{"compound": "Sr2MgH6", "space_group": "#164", "method": "r2SCAN", "average volume per atom [Å^3/atom]": 12.1}
{"compound": "Sr2PdGe2", "space_group": "#12", "method": "LDA", "remark": "doubtful: it includes the strain energy of another functional's geometry", "E_f [eV/atom]": -0.76}
{"compound": "Fe4Ir", "system": "(110) film, about 9 Å thick ({310} on the underlying cubic axes), with Ru for the outermost Fe", "method": "PBEsol", "DOS within ~0.2 eV of E_F [states/eV per atom]": 1.218, "spin polarization near E_F [%]": -15.55, "highest spin magnetic moment among all atomic sites [μB]": 2.664}
{"compound": "Ti3SiGe2", "space_group": "#194", "system": "substitutional manganese on the titanium site (MnTi) (next to 6 Ge), 1 out of 18", "method": "PET-OMat-S (machine-learned potential)", "substitutional energy [eV]": 1.78}
{"compound": "Cr2InCl6", "space_group": "#162", "system": "(10-11)-oriented surface, 12.7 Å slab", "method": "PET-OMat-S (machine-learned potential)", "surface energy σ [J m⁻²]": 0.05}
{"compound": "TiNbAlC", "space_group": "#164", "system": "neutral carbon vacancy (VC) (next to 6 Ti), 32-atom cell, μ_i = μ_i(pure element)", "method": "PET-OMAD-S (machine-learned potential)", "energy of formation [eV]": 3.08}
{"compound": "CdI2-type NiO2", "system": "substitutional palladium on the nickel site (PdNi), 1 out of 18", "method": "TM", "remark": "doubtful: it includes the strain energy of another functional's geometry", "substitutional energy [eV]": 1.31}
{"compound": "CrNi6Sb", "space_group": "#123", "method": "PBEsol", "DOS within ~0.4 eV of E_F [states/eV per atom]": 1.055, "spin polarization near E_F [%]": 35.55, "highest spin magnetic moment among all atomic sites [μB]": 1.892}
{"compound": "Bi2In2Sb2Te9", "space_group": "C2/m", "system": "sheet, 1 layer", "method": "LDA", "valence band maximum below the vacuum level [eV]": 5.34}
{"compound": "CaV2O4", "space_group": "#63", "system": "substitutional titanium on the vanadium site (Ti_V), 1 out of 12", "method": "PBEsol", "remark": "doubtful: the cells may be in different spin or electronic states, so their differences needn't come from the stated change", "substitutional energy [eV]": -1.82}
{"compound": "NaSrCuF6", "space_group": "#149", "system": "neutral strontium self-interstitial (Sr_i), 27-site supercell", "method": "r2SCAN", "maximum displacement of a host atom from its unrelaxed position [Å]": 1.929}
{"compound": "NbCoTe2", "space_group": "#64", "method": "r2SCAN+D3(BJ)", "average volume per atom [Å^3/atom]": 22.1, "experimental value": "volume 22.05 Å³/atom (diffraction)"}